calcium fluoride CaF$_2$ [P6$_3$/mmc], at a pressure of 12 GPa
functional: GGA-PBEsol
volume: 10.6 Å³ per atom
measured: CaF2 (Fm-3m) at ambient pressure: volume = 13.58 Å³/atom (diffraction)

intermetallic Pt$_2$Mg$_3$ [P$\bar{3}$m1]
functional: vdW-DF2
volume: 19.9 Å³ per atom